Simulation summary

ZnLiSbS₄ (I4̄) (P = 0.5 GPa) was studied in GGA-PBE, where its volume per atom equals 24.0 A^3/atom.
alpha-MoB₂ (P6/mmm) was studied in GGA-PBEsol, where its bulk elastic modulus equals 320 GPa. In the lab, it shows a bulk modulus of 317 GPa (powder, synchrotron XRD in a diamond anvil cell to 32.1 GPa).